{"formula": "tetragonal Hg3STe2", "sg": "I-4m2", "xc": "LAK", "remark": "doubtful: it includes the strain energy of another functional's geometry", "formation energy per atom [eV/atom]": 0.00}
{"formula": "triclinic Mo2ULi2O10", "sg": "P-1", "case": "neutral vacancy on the oxygen sublattice (site 4 of 5), 30-atom supercell, referenced to the pure elements", "xc": "DFT-HSE06", "remark": "doubtful: it includes the strain energy of another functional's geometry", "defect formation enthalpy ΔHf [eV]": 4.77}
{"formula": "Pd2Au", "sg": "C2/c", "case": "(001) surface, 6.9 Å film", "xc": "DFT (LDA)", "mean density of states in a window of roughly ±0.2 eV centred on EF [states/eV per atom]": 1.865}
{"formula": "tetragonal Hf4CN3 (110) surface", "sg": "P4/mmm", "case": "slab thickness = 6.8 Å", "xc": "r2SCAN+D3(BJ)+SOC", "remark": "doubtful: it includes the strain energy of another functional's geometry", "γ_surf [J m⁻²]": 2.01}
{"formula": "orthorhombic VYO3 (001) surface", "sg": "Pnma", "case": "slab thickness = 5.2 Å", "xc": "DFT-HSE06", "computed band-gap energy [eV]": 2.37, "lab value": "bulk VYO3 (perovskite, Pnma): band gap 1.7 eV (single crystal, RIXS at O K edge)"}
{"formula": "Sn3Te", "sg": "P4/mmm", "case": "(110) surface, 12.3 Å film", "xc": "DFT-r2SCAN", "workfunction [eV]": 4.05}
{"formula": "monoclinic ordered Fr2MgSe0.5S1.5", "sg": "Cm", "xc": "DFT-PBEsol", "electron effective mass m* [m₀]": 0.22}
{"formula": "tetragonal Ga2Pd5Mg", "sg": "I4/mmm", "case": "neutral vacancy on the palladium sublattice (next to 4 Ga, 2 Mg and 6 Pd), 32-atom supercell, referenced to the pure elements", "xc": "optB88-vdW", "remark": "doubtful: it includes the strain energy of another functional's geometry", "defect formation enthalpy ΔHf [eV]": 1.30}
{"formula": "AgAlSiTeSe3", "sg": "P1", "xc": "MACE-MPA-0 (machine-learned potential)", "formation energy per atom [eV/atom]": -0.46}
{"formula": "hexagonal TiHfGe", "sg": "P-62m", "xc": "DFT-PBEsol", "bulk modulus K [GPa]": 147}
{"formula": "tetragonal CuNi4 (110) surface", "sg": "I4/m", "case": "slab thickness = 11.7 Å", "xc": "vdW-DF-cx", "mean density of states in a window of roughly ±0.2 eV centred on EF [states/eV per atom]": 1.582, "spin polarization ratio near the Fermi energy [%]": -76.26, "largest local spin magnetic moment μ_spin [μ_B]": 0.707}
{"formula": "Sc2SiS", "case": "slab cut parallel to the (11-20) plane, thickness ≈ 7 Å, indexed as {110} in the underlying cubic cell, Ga substituted for the outermost Sc", "xc": "DFT-HSE06", "computed band-gap energy [eV]": 0.00}
{"formula": "SrCaLa2Ag2Te6", "sg": "Pm", "xc": "PET-OMat-S+D3(BJ) (machine-learned potential)", "isotropic aggregate VS [km s⁻¹]": 1.824, "Debye temperature from elastic constants [K]": 192.2}
{"formula": "trigonal MoTiN2", "sg": "P-3m1", "case": "phosphorus incorporated on the nitrogen sublattice, 1/18 substitution", "xc": "DFT-r2SCAN", "lattice constant a [angstrom]": 2.892, "c-axis lattice parameter [angstrom]": 5.594, "doped-site bond distance d_avg, averaged over the 6 nearest neighbours [angstrom]": 2.302, "relative change in volume per atom [%]": 2.999}
{"formula": "monoclinic AuPd2AgO4", "sg": "P2/m", "case": "nitrogen incorporated on the oxygen sublattice (3-fold site), 1/12 substitution", "xc": "vdW-DF-C09", "computed energy of the lowest unoccupied state relative to the highest occupied state [eV]": 0.000}
{"formula": "tetragonal Sn3CuRh4La2", "sg": "P-4m2", "case": "neutral tin antisite on the rhodium site (site 3 of 3), 30-atom supercell, referenced to the pure elements", "xc": "r2SCAN+SOC", "remark": "doubtful: it includes the strain energy of another functional's geometry", "defect formation enthalpy ΔHf [eV]": 0.75}